Simulation summary

Q: What does DFT-HSE06 give for SrZn2Sb2O8 (P-3, No. 147)?
A: The mean atomic volume is 17.4 Å³ per atom.

Q: What does PET-OMat-S (machine-learned potential) give for Cu2InSe2S (Cc, No. 9)?
A: The mean atomic volume is 22.4 Å³ per atom.

Q: What does SevenNet-l3i5 (machine-learned potential) give for RbBiF6 (rubidium hexafluorobismuthate) (R-3, No. 148)?
A: The mean atomic volume is 18.8 Å³ per atom.
When it is measured, the volume is 16.93 Å³/atom (diffraction).

Task: estimate the PET-OMAD-S+D3(BJ) (machine-learned potential) result for Cu3AgCd2Si2S4Te4 (C2).
Answer: mean atomic volume 22.6 Å³ per atom

Task: estimate the DFT-r2SCAN result for YScTa2Ir4SbP3 (Pm).
Answer: mean atomic volume 18.7 Å³ per atom

Task: estimate the DFT-r2SCAN result for Ga4N2PAs (Cm, No. 8).
Answer: mean atomic volume 16.1 Å³ per atom

Q: What does EAM (force field) give for ZrAg4 (Immm, No. 71)?
A: The mean atomic volume is 18.3 Å³ per atom.

Task: estimate the EAM (force field) result for Ni3Fe2Co (P1).
Answer: mean atomic volume 11.2 Å³ per atom

Task: estimate the DFT-PBEsol result for TiRh5 (Cmmm, No. 65).
Answer: mean atomic volume 13.7 Å³ per atom

Q: What does DFT-PBEsol give for Ti3CuAl2 (P2/m, No. 10)?
A: The mean atomic volume is 15.0 Å³ per atom.

Task: estimate the DFT-PBEsol result for Sr2MoW3S12 (C2, No. 5).
Answer: mean atomic volume 23.0 Å³ per atom

Q: What does DFT-HSE06 give for Ba2PdPH (P21/m)?
A: The mean atomic volume is 25.6 Å³ per atom.

Task: estimate the PBE0+SOC result for BeZn2Te3 (P3m1, No. 156).
Answer: mean atomic volume 26.7 Å³ per atom

Task: estimate the DFT-r2SCAN result for RbIF (I4/mmm, No. 139).
Answer: mean atomic volume 30.5 Å³ per atom

Task: estimate the DFT-r2SCAN result for Sc6N5 (C2/m, No. 12).
Answer: mean atomic volume 12.6 Å³ per atom

Q: What does DFT-r2SCAN give for Sc6PtCu5 (Cmmm, No. 65)?
A: The mean atomic volume is 17.1 Å³ per atom.

Q: What does rMS-RPBEl give for Ca6SnSiO2 (P4/mmm)?
A: The mean atomic volume is 22.6 Å³ per atom.

Task: estimate the DFT-PBEsol result for BaCa2Au2 (I4/mmm, No. 139).
Answer: mean atomic volume 29.9 Å³ per atom

Q: What does rev-vdW-DF2 give for Po6Bi2As4Se3 (C2/m)?
A: The mean atomic volume is 30.5 Å³ per atom.

Q: What does DFT-r2SCAN give for NbTa5W3 (Imm2, No. 44)?
A: The mean atomic volume is 17.3 Å³ per atom.

Task: estimate the HSE06+D3 result for Bi4Te3SeS2 (Cm, No. 8).
Answer: mean atomic volume 30.7 Å³ per atom

Q: What does DFT-r2SCAN give for CrIr3 (Pm-3m)?
A: The mean atomic volume is 13.8 Å³ per atom.

Q: What does DFT-HSE06 give for ZnHgGe2P3As (P1, No. 1)?
A: The mean atomic volume is 21.8 Å³ per atom.

Q: What does DFT-r2SCAN give for ScPO3 (R3m, No. 160)?
A: The mean atomic volume is 14.3 Å³ per atom.